Task: estimate the PBE0@PBE result for the (110) surface of rock-salt PbTe in Fm-3m (13.7 Å film).
Answer: theoretical minimum direct energy gap 1.952 eV
As measured, bulk PbTe (rocksalt, Fm-3m) has a smallest direct gap of 0.32 eV (300 K).

Q: What does r²SCAN+D3(BJ) give for an ultrathin sheet of GaAlSe₃ in Cmc2₁ (N = 2 layers)?
A: The theoretical minimum direct energy gap is 2.518 eV.

Task: estimate the DFT (r2SCAN) result for Ga₃As₂Sb in Cmc2₁.
Answer: theoretical minimum direct energy gap 0.431 eV

Task: estimate the HSE12 result for alpha-HGaO₂ in Pnma.
Answer: theoretical minimum direct energy gap 6.023 eV
When HGaO2 (α, Pnma) is measured, the optical gap is 5.27 eV (direct allowed transition, sol-gel dip-coated film on quartz, UV-VIS absorption).

Task: estimate the DFT (PBEsol) result for the (100) surface of NaBaAgSnSe4 in I-4 (14.8 Å film).
Answer: theoretical minimum direct energy gap 1.077 eV

Q: What does DFT (LDA) give for the (110) surface plane of rock salt lithium iodide (film thickness 6.3 Å)?
A: The theoretical minimum direct energy gap is 3.119 eV.
In experiments on bulk LiI (Fm-3m), the band gap is 6.0 eV.

Q: What does TM give for the (100) surface plane of RbAgI₂ in I4̄m2 (film thickness 9.0 Å)?
A: The theoretical minimum direct energy gap is 2.558 eV.

Task: estimate the HISS+SOC result for BaMgPF in P4/nmm.
Answer: theoretical minimum direct energy gap 2.715 eV

Q: What does hybrid DFT (HSE06) give for the (001) surface plane of YAgS₂ in C2/m (film thickness 12.2 Å)?
A: The theoretical minimum direct energy gap is 1.978 eV.

Task: estimate the DFT (r2SCAN) result for a (001) slab of RbAgS₃ (ca. 10 Å thick, in the ordered crystal's own setting, outermost S sites occupied by Se).
Answer: theoretical minimum direct energy gap 1.650 eV

Q: What does OFR2 give for an ultrathin sheet of Pt₃TeS₅ in Cm (N = 2 layers)?
A: The theoretical minimum direct energy gap is 0.828 eV.

Task: estimate the DFT (PBEsol) result for ScSeS in P-1.
Answer: theoretical minimum direct energy gap 0.789 eV

Q: What does DFT (PBEsol) give for the (101̄0) surface plane of MgCd₃Zn₂S₆ in P31m (film thickness 6.0 Å)?
A: The theoretical minimum direct energy gap is 2.474 eV.

Task: estimate the r²SCAN+D3(BJ)+SOC result for the (100) surface plane of α-yttrium sulfofluoride in P4/nmm (film thickness 20.5 Å).
Answer: theoretical minimum direct energy gap 1.927 eV

Q: What does HSE12 give for an ultrathin sheet of AsSeCl in C2/m (N = 3 layers)?
A: The theoretical minimum direct energy gap is 2.020 eV and the hole effective mass (harmonic mean over directions) is 0.688 m₀.

Task: estimate the HISS+SOC result for the (010) surface plane of BaLaAgS₃ in P2₁/m (film thickness 4.2 Å).
Answer: theoretical minimum direct energy gap 3.494 eV

Q: What does HISS give for the (112̄0) surface plane of CdZn₃Se₂Te₂ in R3m (film thickness 4.2 Å)?
A: The theoretical minimum direct energy gap is 3.422 eV.

Task: estimate the hybrid DFT (HSE06) result for the (010) surface of Sn3GeSi2 in Cm (4.2 Å film, hydrogen-capped).
Answer: theoretical minimum direct energy gap 2.467 eV

Q: What does DFT (LDA) give for the (100) surface plane of ordered CdSe₀.₆Te₀.₄ in I4̄m2 (film thickness 4.4 Å)?
A: The theoretical minimum direct energy gap is 1.742 eV.
Experimentally, CdSe0.6Te0.4 (hexagonal, P63mc) has a band gap of 1.55 eV (film, optical absorption).

Task: estimate the hybrid DFT (HSE06) result for the (112̄0) surface plane of YSiO in R3̄m (film thickness 3.8 Å).
Answer: theoretical minimum direct energy gap 0.836 eV

Q: What does hybrid DFT (HSE06) give for AgH₃NBr in P2₁/m?
A: The theoretical minimum direct energy gap is 3.899 eV.

Q: What does DFT (r2SCAN) give for the (010) surface plane of Pb₃SnSe₄ in C2/m (film thickness 8.6 Å)?
A: The theoretical minimum direct energy gap is 1.279 eV.

Q: What does DFT (LDA) give for the (100) surface plane of Cd₂ZnSeTe₂ in Cmc2₁ (film thickness 6.6 Å)?
A: The theoretical minimum direct energy gap is 1.632 eV.

Q: What does DFT (PBEsol) give for the (112̄0) surface plane of SnHgS₂ in R3̄m (film thickness 7.3 Å)?
A: The theoretical minimum direct energy gap is 1.007 eV.